Task: estimate the a learned potential, quasi-harmonic to first order, on a structure that the potential relaxed and DFT didn't result for Al2SiO5 [Pnnm].
Answer: mean linear thermal expansion at 300 K by a learned potential 5.1 10⁻⁶/K, mean linear thermal expansion from 300 to 1000 K by a learned potential 6.9 10⁻⁶/K, mean Grüneisen parameter at 300 K by a learned potential 1.01, thermal pressure coefficient at 300 K by a learned potential 2.39 MPa/K, thermal expansion along a at 300 K by a learned potential 9.2 10⁻⁶/K and thermal expansion along b at 300 K by a learned potential 5.8 10⁻⁶/K
In the lab, it shows a linear thermal expansion coefficient of 8.5 10⁻⁶/K (300 to 1273 K, powder XRD), a Grüneisen parameter of 1.283 (andalusite, 298 K) and a linear thermal expansion coefficient of 6.2 10⁻⁶/K (andalusite, 293 to 1273 K).